DFT-PBEsol gives Zn4SSe3 (Pm) a volume per atom of 22 A^3/atom. DFT-PBEsol gives PtNiGeSi (Pm) a volume per atom of 14 A^3/atom. BEEF-vdW gives β-CdUO4 (+0.8% uniaxial strain along [001]) a volume per atom of 15 A^3/atom. As measured, unstrained CdUO4 (Cmmm) has a volume of 14.09 Å³/atom (diffraction). DFT-r2SCAN predicts that ZrSc4S (C2/c) (at 0.5 GPa) has a volume per atom of 23 A^3/atom. MACE-MPA-0 (machine-learned potential) predicts that IrScBaO6 (P312) has a volume per atom of 16 A^3/atom. DFT-HSE06 predicts that AlCu2Ti3 (P4/mmm) has a volume per atom of 15 A^3/atom. DFT-PBEsol predicts that Nb4Cu (Fmmm) has a volume per atom of 16 A^3/atom. vdW-DF-C09 gives RbKTe5 (Cm) a volume per atom of 37 A^3/atom. MACE-MPA-0 (machine-learned potential) gives Ba3CaPb2O8 (P-3m1) a volume per atom of 19 A^3/atom. DFT-PBEsol predicts that NiPt2Zr3Si3 (P3m1) has a volume per atom of 18 A^3/atom. DFT-r2SCAN gives calcite-type FeBO3 (R-3c) a volume per atom of 9 A^3/atom. As measured, it has a volume of 8.95 Å³/atom (diffraction). r²SCAN+rVV10 gives 1T-TaSe2 a volume per atom of 22 A^3/atom. When TaSe2 (P63/mmc) is measured, the volume is 21.67 Å³/atom (diffraction). DFT-PBEsol gives double perovskite MoFeBa2O6 (-1.6% biaxial strain in the (110) plane) a volume per atom of 13 A^3/atom. Experiment gives unstrained MoFeBa2O6 (Fm-3m) a volume of 13.13 Å³/atom (diffraction). PET-OMat-S (machine-learned potential) gives Pt2Al (P63/mmc) a volume per atom of 15 A^3/atom. rSCAN predicts that CuIr3N (Pm-3m) has a volume per atom of 13 A^3/atom. r²SCAN+rVV10 gives Ga2Mn2S5 (P-3m1) (spins ferromagnetic) a volume per atom of 20 A^3/atom. PET-OMat-S (machine-learned potential) gives A15 Nb3Si (+0.8% uniaxial strain along [001]) a volume per atom of 17 A^3/atom. As measured, unstrained Nb3Si (Pm-3m) has a volume of 18.79 Å³/atom (diffraction). DFT-r2SCAN predicts that Ni2CoMo3Si3 (P3m1) has a volume per atom of 14 A^3/atom. WC predicts that PbMg3SrN4 (Cm) has a volume per atom of 15 A^3/atom. DFT-r2SCAN gives Li3CrO8 (I-42m) a volume per atom of 10 A^3/atom. DFT-PBEsol gives Sr2NiAg (P63/mmc) a volume per atom of 32 A^3/atom. SCAN+rVV10 gives PbSi3 (Pmmn) a volume per atom of 24 A^3/atom. DFT-r2SCAN gives MgGeO3 (R3) (-2.4% biaxial strain in the (0001) plane) a volume per atom of 9 A^3/atom. As measured, unstrained MgGeO3 (C2/c) has a volume of 10.88 Å³/atom (293 K, diffraction). DFT-r2SCAN predicts that Fe4CoNi15 (P4/mmm) (-1% uniaxial strain along [110]) has a volume per atom of 11 A^3/atom. PET-OMAD-S (machine-learned potential) gives ordered SnS0.25Se0.75 (P4/mmm) a volume per atom of 26 A^3/atom. PET-OMat-S+D3(BJ) (machine-learned potential) predicts that ScLiK2Br6 (P4/mbm) has a volume per atom of 29 A^3/atom. DFT-PBEsol gives Ag2HgSiO4 (I-4) a volume per atom of 13 A^3/atom. AM05 gives MgMoN2 (P63/mmc) a volume per atom of 10 A^3/atom. Experimentally, it has a volume of 9.68 Å³/atom (298 K, diffraction). DFT-HSE06 predicts that NiIr8 (I4/mmm) (-0.75% uniaxial strain along [100]) has a volume per atom of 14 A^3/atom. DFT-r2SCAN gives Ag2Co3Ti2 (R3m) a volume per atom of 14 A^3/atom. DFT-r2SCAN predicts that TiCr2 (Fd-3m) (at 16 GPa) has a volume per atom of 12 A^3/atom. Measurements on TiCr2 (P63/mmc) at ambient pressure find a volume of 14.05 Å³/atom (diffraction). PET-OMAD-S (machine-learned potential) predicts that RbLi3Ga4H4 (Pm) has a volume per atom of 18 A^3/atom.